Simulation summary

r²SCAN predicts that the (100) surface of Nb2CN (space group Imm2) (6.0 Å film) has a work function Φ of 4.0 eV. r2SCAN+D3(BJ) predicts that BiI2Br (space group P1) has a bulk modulus B$_0$ of 10 GPa. SG4 gives the (110) face of Ag8 Ga1 (space group I4/mmm) (slab thickness = 12.1 Å) (remark: doubtful: it includes the strain energy of another functional's geometry) a surface energy of 1.1 J/m2. EV93 gives Hf2 Mo1 O6 (space group C2/m) (remark: doubtful) a calculated occupied-unoccupied gap of 0.056 eV. LDA predicts that the (010) surface of Cs2TlSb (space group P21/m) (7.1 Å film) (remark: doubtful: it includes the strain energy of another functional's geometry) has a surface energy of 0.3 J/m2. r²SCAN gives a substitutional Sc impurity (ScAu) in face-centered cubic Au (1-in-27 replacement) a mean density of states in a window of roughly ±0.4 eV centred on E$_F$ of 0.327 states/eV per atom. DD-RSH-CAM gives an As dopant on an O site (AsO) in B1 Br2 K1 O3 Zn2 (space group R32) (1-in-12 replacement) (remark: doubtful) a calculated largest energy gap near the Fermi level of 3.856 eV. As measured, undoped B1 Br2 K1 O3 Zn2 (R32) has an optical gap of 5.93 eV (UV absorption). r2SCAN+D3(BJ)-ATM predicts that the (010) surface of NaBi2NbO6 (space group P21/c) (6.0 Å film) has an E$_{vac}$ − E$_{CBM}$ of 2.8 eV. HSE06 gives a neutral missing Ge atom (VGe) (site 2 of 4) in Ge2 Si2 Sn3 (space group P1) (supercell size: 28 atoms) a calculated occupied-unoccupied gap of 0.000 eV. GGA-PBEsol predicts that the (010) face of Ge1 Nb1 Pt1 (space group Pnma) (slab thickness = 7.9 Å) has a surface energy of 2.2 J/m2. r²SCAN predicts that orthorhombic CaZrO$_3$ (space group Pnma) has a conduction-band effective mass of 0.85 m0. LDA predicts that O1 Sc1 (space group R$\bar{3}$m) has a calculated largest energy gap near the Fermi level of 0.480 eV. r²SCAN predicts that Ba1 O6 Pd1 Sb1 (space group P312) (remark: without LO-TO splitting) has a highest phonon wavenumber at q = 0 (without LO–TO splitting) of 643 cm^-1. r2SCAN+SOC predicts that neutral antisite Al on the Nb sublattice ($\mathrm{Al_{Nb}}$) (next to 4 Nb and 12 V) in Al1 Nb3 V8 (space group P3m1) (36-atom host supercell, chemical potentials taken from the elemental phases) (remark: doubtful: it includes the strain energy of another functional's geometry) has an E$_{form}$ of 0.3 eV. r²SCAN gives Br4 Cs1 Li2 Rb1 (space group Imm2) (remark: doubtful) a harmonic average of the effective mass of holes over crystal directions of 1.286 m0. HSEsol gives the (100) surface of BaSrCrO4 (space group P21/m) (11.1 Å film) a net spin moment of 0.3 μ_B/atom. vdW-DF-C09 predicts that Zn substituting for Fe (site 1 of 2) in FeCl3 (space group P1) (1 in 8) has a net spin magnetization integrated over the cell of 4.013 Bohr magnetons and a maximum local spin moment of 3.598 Bohr magnetons. PET-OMat-S (machine-learned potential) gives a Sn dopant on an In site (SnIn) (next to 2 As and 2 Sb) in Al3 As4 In3 Sb2 (space group Cm) (1-in-9 replacement) an energy of substitution of 0.3 eV. PET-OMat-S (machine-learned potential) gives Al5 Co1 Cu3 Ni1 (space group P4mm) (remark: without LO-TO splitting) a highest phonon wavenumber at q = 0 (without LO–TO splitting) of 360 cm^-1. r²SCAN predicts that the (010) face of Cd1 H1 Rb2 Sb1 (space group P2$_1$/m) (slab thickness = 9.4 Å) has a surface energy of 0.3 J/m2. r²SCAN gives a Hf dopant on a Ru site (HfRu) in tetragonal perovskite SrRuO$_3$ (space group I4/mcm) (1-in-8 replacement) (remark: doubtful) an energy of substitution of -8.0 eV. MACE-MPA-0 (machine-learned potential) gives Mo2 V9 (space group C2/m) a formation enthalpy of -0.1 eV atom⁻¹. GGA-PBEsol predicts that Al4 Ce1 Ni1 (space group Cmcm) has a formation enthalpy of -0.5 eV atom⁻¹. LDA gives Cd1 Hg1 Se1 Te4 Zn3 (space group Pm) (remark: doubtful: it includes the strain energy of another functional's geometry) a mixing enthalpy with respect to R3m Cd$_4$HgSeTe$_4$ and R3m Zn$_4$HgSeTe$_4$ of 12.47 meV/atom.